Computed values

orthorhombic ThU2O6 [Immm] by DFT (r2SCAN) => theoretical band-gap energy 0.74 eV
Ruddlesden–Popper Cs2SnI2Cl2 by HSEsol => theoretical band-gap energy 1.91 eV [measured: optical gap = 2.62 eV]
trigonal Tl3InCl6 [P-3] by HSEsol => theoretical band-gap energy 4.46 eV
tetragonal Cs2CuAuBr6 [I4/mmm] by hybrid DFT (HSE06) => theoretical band-gap energy 0.88 eV
tetragonal Li2BaAs2 [I4/mmm] by hybrid DFT (HSE06) => theoretical band-gap energy 0.61 eV
monoclinic BeHF [C2/m] by hybrid DFT (HSE06) => theoretical band-gap energy 6.81 eV
triclinic BaGa2SiSe6 [P1] by GW (G₀W₀@r²SCAN) => theoretical band-gap energy 3.56 eV [measured: BaGa2SiSe6 (trigonal, R3): band gap = 2.88 eV]
tetragonal Ti2Os4GeAs [P4/mmm] by DFT (r2SCAN) => theoretical band-gap energy 0.00 eV
rhombohedral K3Li2Be6F17 [R3] by DFT (r2SCAN) => theoretical band-gap energy 8.03 eV
tetragonal Co5Se4I2 [P-4m2] by hybrid DFT (HSE06) => theoretical band-gap energy 1.90 eV
rhombohedral Li2Mg3Si2 [R3m] by hybrid DFT (HSE06) => theoretical band-gap energy 0.38 eV
monoclinic Li3Cr3VO8 [C2/m] by r²SCAN+U => theoretical band-gap energy 1.14 eV
trigonal TaIn8S [P-3m1] by r²SCAN+rVV10 => theoretical band-gap energy 0.00 eV
monoclinic Rb3NaMgTeO6 [C2] by hybrid DFT (HSE06) => theoretical band-gap energy 4.29 eV
tetragonal potassium trichloride (KCl3) [P4/nmm] by hybrid DFT (HSE06) => theoretical band-gap energy 3.63 eV
orthorhombic BaCu2GeS4 [I222] by hybrid DFT (HSE06) => theoretical band-gap energy 1.62 eV [measured: BaCu2GeS4 (trigonal): band gap = 2.47 eV]